{"compound": "cubic beryllium molybdate", "space_group": "F-43m", "method": "PBEsol", "lowest zone-centre optic mode frequency (negative when imaginary) [cm⁻¹]": 27.32, "orientationally averaged electronic relative permittivity εr,∞": 2.598, "orientationally averaged refractive index in the long-wavelength limit": 1.612, "optical birefringence (extraordinary minus ordinary)": 0.000}
{"compound": "tetragonal VGeSi", "space_group": "I4mm", "system": "in the WGeSi lattice", "method": "PBEsol", "phonon-limited in-plane resistivity ρab at 300 K [μΩ·cm]": 13.25, "c-axis ρe-ph at 300 K [μΩ·cm]": 16.96, "electron-phonon mass enhancement parameter λ": 0.255, "electron MFP at 300 K [nm]": 9.060}
{"compound": "AlB2-type ZrB2", "space_group": "P6/mmm", "system": "at 2.5 GPa", "method": "PBEsol+SOC", "electronic DOS in a window of about ±0.2 eV centered on the Fermi energy [states/eV per atom]": 0.097}
{"compound": "AuSb2", "space_group": "Pa-3", "system": "at 8 GPa", "method": "PET-OMAD-S (machine-learned potential)", "Voigt–Reuss–Hill shear modulus [GPa]": 28.16, "E_Hill [GPa]": 78.46, "C11 [GPa]": 168.2, "C12 [GPa]": 99.69, "C44 [GPa]": 24.68, "Poisson's ratio from the Hill-averaged bulk and shear moduli": 0.393}
{"compound": "Sc3AlN4", "space_group": "Pm-3m", "method": "PBEsol", "volume [Å³ per atom]": 10.6}
{"compound": "half-Heusler ScPdSb", "space_group": "F-43m", "method": "PBEsol", "volume [Å³ per atom]": 20.7}
{"compound": "B2 IrAl", "space_group": "Pm-3m", "system": "-0.5% (001) biaxial strain", "method": "PBEsol", "ρ(300 K) [μΩ·cm]": 3.6}
{"compound": "1T-lithium titanium disulfide", "space_group": "P-3m1", "method": "PBEsol", "volume [Å³ per atom]": 15.3, "experimental value": "volume = 16.03 Å³/atom (diffraction)"}
{"compound": "gallium phosphide", "system": "-3% (111) biaxial strain", "method": "GFN1-xTB (tight binding)", "volume [Å³ per atom]": 21.5, "experimental value": "unstrained GaP (F-43m): volume = 20.24 Å³/atom (diffraction)"}
{"compound": "rhombohedral Al2PAs", "space_group": "R3m", "method": "PBE0", "calculated band gap [eV]": 2.64}
{"compound": "orthorhombic distrontium germanide", "space_group": "Pnma", "method": "LDA", "calculated direct gap Eg,dir [eV]": 0.269}
{"compound": "ScAlN2", "space_group": "R3m", "method": "PBEsol", "remark": "without LO-TO splitting", "top zone-centre optical mode [cm⁻¹]": 686}
{"compound": "defect chalcopyrite zinc gallium telluride", "method": "PBEsol", "θD^el [K]": 207.1}
{"compound": "rhombohedral zinc silicon nitride", "space_group": "R-3m", "system": "-3% axial strain in the [1-100] direction", "method": "PBEsol", "calculated direct gap Eg,dir [eV]": 2.680}
{"compound": "monoclinic MgZn3Se4", "space_group": "Cm", "method": "PBEsol", "volume [Å³ per atom]": 23.3}
{"compound": "δ-WN", "space_group": "P-6m2", "method": "PBEsol", "ρ [g/cc]": 16.30, "average nearest-neighbor distance [Å]": 2.183, "a [Å]": 2.845, "c lattice constant [Å]": 2.876, "average of the 6 shortest interatomic distances from the W site [Å]": 2.183, "experimental value": "density = 15940 kg/m³ (hexagonal), a = 2.9 Å (hP2)"}
{"compound": "tetragonal BaO2", "space_group": "I4/mmm", "system": "+1.2% biaxial strain in the (001) plane", "method": "PBEsol", "a [Å]": 3.819, "c lattice constant [Å]": 6.712, "ρ [g/cc]": 5.746, "average nearest-neighbor distance [Å]": 1.857, "longest Ba bond length in the first coordination shell [Å]": 2.799, "out-of-plane strain normal to (001) [%]": -0.596, "experimental value": "unstrained BaO2 (I4/mmm): a = 3.802, c = 6.779 Å (diffraction); unstrained BaO2 (tetragonal, I4/mmm): density = 5.43 g/cm³"}
{"compound": "cubic vanadium", "space_group": "Im-3m", "system": "pressurized to 6 GPa", "method": "r2SCAN", "electronic DOS in a window of about ±0.2 eV centered on the Fermi energy [states/eV per atom]": 1.669, "Fermi velocity averaged over the Fermi surface [10⁵ m/s]": 4.170}
{"compound": "rhombohedral TiNbC", "space_group": "R3m", "method": "PBE", "electronic DOS in a window of about ±0.2 eV centered on the Fermi energy [states/eV per atom]": 0.757, "Fermi velocity averaged over the Fermi surface [10⁵ m/s]": 3.224}
{"compound": "cadmium telluride", "method": "PET-OMAD-S (machine-learned potential)", "volume [Å³ per atom]": 34.3, "experimental value": "volume = 34.01 Å³/atom (diffraction)"}
{"compound": "O3-NaRhO2", "space_group": "R-3m", "system": "-3% biaxial strain in the (0001) plane", "method": "PBEsol", "volume [Å³ per atom]": 10.4, "experimental value": "unstrained NaRhO2 (R-3m): volume = 10.75 Å³/atom (diffraction)"}
{"compound": "tetragonal CdPbS2", "space_group": "P-4m2", "method": "PBEsol", "calculated direct gap Eg,dir [eV]": 1.307}
{"compound": "half-Heusler NbRuSb", "method": "PBEsol", "a [Å]": 6.122, "ρ [g/cc]": 9.140, "average nearest-neighbor distance [Å]": 2.651, "average bond length from Nb to its 4 closest atoms [Å]": 2.651, "experimental value": "a = 6.137 Å (experimental value quoted from Evers et al.)"}
{"compound": "sodium chloride", "method": "PBE", "volume [Å³ per atom]": 23.2, "experimental value": "volume = 22.43 Å³/atom (diffraction)"}